DFT (PBEsol) run on Al₂AsInP₂ in P3m1, point defect Se_P (next to 3 Al and 1 In), 12.5% Se finished: calculated electronic gap between occupied and empty levels = 0.000 eV
HSEsol run on AsGaIn₃N₃ in P3m1 finished: calculated electronic gap between occupied and empty levels = 0.000 eV
PBE+D3 run on ordered GaTe₀.₂₅Se₀.₇₅ in P3m1, point defect Cl_Se (site 2 of 3), 16.7% Cl finished: calculated electronic gap between occupied and empty levels = 0.000 eV
HSE06@PBE run on Pb2SO5 in C2/m, In substituting for Pb (5-fold site), 12.5% In finished: calculated electronic gap between occupied and empty levels = 1.653 eV, total spin magnetic moment of the cell = 1 μB, maximum local spin moment = 0.282 μB
SCAN run on S₂Se₂SnZr in P3m1, point defect Nb_Sn, 1 in 4 (remark: doubtful: the moment doesn't fit the electron count, so bands are partly filled on this k-mesh) finished: calculated electronic gap between occupied and empty levels = 0.000 eV
DFT (PBE) run on ordered In₀.₅Ga₀.₅N in P3m1, point defect Sn_Ga, 1 in 9 finished: calculated electronic gap between occupied and empty levels = 0.000 eV, calculated width of the largest electronic gap close to EF = 0.239 eV; vs observed: In0.5Ga0.5N (alloy, wurtzite, P63mc): band gap 1.75 eV (film, 295 K, optical absorption)
PBE0 run on indium monotelluride in P6₃/mmc, point defect Pb_In, under -1.2% of biaxial strain in the (0001) plane, 1 in 16 (remark: doubtful: the step to a band edge, which was taken from another method's bands, may not hold here) finished: calculated electronic gap between occupied and empty levels = 0.000 eV
HSE06@PBE run on Ge2SSe3 in C2, P substituting for Se (site 1 of 2), under +2% of biaxial strain in the (100) plane ({001} on the underlying tetragonal axes), 1 in 18 finished: calculated electronic gap between occupied and empty levels = 1.446 eV, total spin magnetic moment of the cell = 1 μB, maximum local spin moment = 0.283 μB